First-principles data

r²SCAN predicts that an ultrathin sheet of graphite (carbon) (#194) (thickness 1 layer) has a computed electronic band gap of 0.00 eV. In the lab, C (P63/mmc) shows a band gap of 0.0 eV (film, 1 layer, electrical transport in field-effect transistors).
GGA-PBE gives D022 hafnium trialuminide a DOS within ~0.4 eV of EF of 0.331 states/eV per atom.
GGA-PBE gives a neutral silicon-site vacancy (VSi) in epsilon-cobalt monosilicide (32-atom supercell, Si-rich conditions) (remark: doubtful) an E_form of 2.53 eV.
PET-OMAD-S (machine-learned potential) gives Sc3Ta3Ga2N2 (Amm2) a volume per atom of 15.1 A^3/atom.
LAK predicts that the (110) surface of ordered PbS0.5Se0.5 (#99) (18.4 Å thick film) has a computed smallest direct gap of 1.367 eV. Experiment gives bulk PbS0.5Se0.5 (alloy, Fm-3m) a band gap of 0.33 eV (300 K).
LDA gives a phosphorus dopant on a sulfur site (PS) (site 6 of 7) in NbMo3S7Se (#156) (sublattice concentration 1/21) (remark: doubtful: it includes the strain energy of another functional's geometry) a substitutional energy of 2.21 eV.
GGA-PBEsol gives the neutral lithium interstitial (Li_i) in stishovite (silica) (24-atom supercell) a largest host-atom relaxation distance of 0.177 angstrom.
GGA-PBEsol gives MnFePtNi (#99) a volume per atom of 12.6 A^3/atom.
GGA-PBEsol gives Na3YIn2S6 (#12) a static εr of 15.0.
vdW-DF-cx gives the (010) surface of CoPtNi (Imm2) (9.1 Å film) a DOS within ~0.2 eV of EF of 1.339 states/eV per atom, a spin polarisation near the Fermi level of -67.15 % and a maximum site-projected spin moment of 1.949 Bohr magnetons.
PBE+D3(BJ) gives an ultrathin sheet of Sn3S2Se4 (#12) (2L) a cleavage energy of 0.35 J m-2.
PET-OMat-S (machine-learned potential) predicts that the (100) surface of BaSrTiSnO6 (I-4) (5.7 Å film) has a surface formation energy of 0.70 J m-2.
GGA-PBEsol predicts that LiSnSb (#36) has an a-axis length of 4.249 angstrom, a b lattice parameter of 10.50 angstrom, a lattice constant c of 6.556 angstrom, a ρ_calc of 5.617 g/cm3, an average nearest-neighbour interatomic distance of 2.945 angstrom and a shortest nearest-neighbor distance of 2.932 angstrom.
MACE-MPA-0 (machine-learned potential) gives Ni2CuTe4 (Fd-3m) a Hill-averaged shear modulus GH of 21.66 GPa, a modulus of elasticity (Hill average) of 58.43 GPa, an elastic stiffness coefficient c11 of 86.86 GPa, an elastic stiffness coefficient c12 of 53.30 GPa, an elastic stiffness coefficient c44 of 25.69 GPa and a highest zone-center phonon frequency of the computed cell of 216.6 1/cm.
PET-OMAD-S (machine-learned potential) predicts that the (100) surface of aluminum phosphate (#82) (5.1 Å thick film) has a surface formation energy of 0.63 J m-2.
r²SCAN predicts that a bismuth dopant on a silicon site (BiSi) in HfSiN2O (#4) (sublattice concentration 1/6) has an a-axis length of 5.904 angstrom, a b lattice parameter of 5.305 angstrom, a lattice constant c of 5.933 angstrom, a ⟨dNN⟩ (dopant site, 4-fold coordination) of 2.177 angstrom and a ΔV/V (per-atom volumes) of 4.658 %.